First-principles data

When unstrained CdO4S (Pmn21) is measured, the volume is 12.12 Å³/atom (diffraction).
Q: What does PBE give for alpha-CdO4S (-1.5% [001] uniaxial strain)?
A: The volume per atom is 12.9 Å³/atom.

Q: What does LDA give for cuprostibite (Cu2Sb) ((001)-plane biaxial strain: +1.5%)?
A: The near-Fermi-level density of states (DOS, window half-width ≈ 0.2 eV) is 0.277 states/eV per atom, the strain-induced change in total energy is 3.935 meV/atom and the mean in-plane stress (negative in compression) is 2.354 GPa.

Experiment gives MnPt3 (Pm-3m) an ordered moment of 3.6 μB (for Mn, 77 K, neutron diffraction with magnetization).
Task: estimate the MS2 result for L12 MnPt3 in Pm-3m, #221.
Answer: near-Fermi-level density of states (DOS, window half-width ≈ 0.2 eV) 0.720 states/eV per atom, spin polarization around the Fermi energy 23.18 % and largest on-site spin moment 3.876 μ_B

Task: estimate the PBEsol result for Na6NI3 in Fm-3m.
Answer: computed Eg^dir 0.686 eV

Experimentally, PtBi2 (Pa-3) has a volume of 25.08 Å³/atom (diffraction).
Q: What does PBE give for PtBi2 in P-3m1 (started as P-3m1)?
A: The volume per atom is 28.0 Å³/atom.

Task: estimate the PBEsol result for Lu2S3 in R-3c, #167 (+1% [11-20] uniaxial strain) (remark: doubtful).
Answer: average electron effective mass 0.85 m0

Task: estimate the PBE result for CrHfN3Zr in P3m1, #156 (fixed CrTiHfN3 cell).
Answer: magnetic moment 0.00 μ_B/atom

Q: What does PBE give for Hg2PbS2Se in P3m1, #156?
A: The E_f is -0.21 eV/atom.

Task: estimate the PBE+D2 result for CNV2 in P4/mmm, #123 ((110)-plane biaxial strain: -2.4%).
Answer: near-Fermi-level density of states (DOS, window half-width ≈ 0.2 eV) 0.626 states/eV per atom, average electron speed at the Fermi level 4.739 10⁵ m/s, strain-induced change in total energy 24.88 meV/atom and mean in-plane stress (negative in compression) -20.05 GPa

When unstrained Sn3Th (L12, Pm-3m) is measured, the density is 9.3 g/cm³ (298 K, X-ray powder diffraction).
Q: What does r²SCAN give for AuCu3-type Sn3Th ((001)-plane biaxial strain: -1%)?
A: The theoretical density is 9.199 g cm⁻³, the mean nearest-neighbour distance is 3.320 Å, the shortest Th–X distance (X in the first shell) is 3.320 Å, the first-shell Th bond distance (max.) is 3.363 Å and the out-of-plane strain ε⊥ for the (001) orientation is 1.535 %.

Experiment gives AgBr (phase not stated) a smallest direct gap of 4.44 eV (4.2 K, exciton peak plus binding energy, optical absorption).
Q: What does PBE give for CsCl-type AgBr (remark: doubtful: the gap is so narrow that the bands may be crossed or inverted)?
A: The computed Eg^dir is 1.414 eV.

Task: estimate the SCAN result for Ba2NbO6Ti in P4/mmm, #123 (remark: doubtful: it includes the strain energy of another functional's geometry).
Answer: E_f -3.36 eV/atom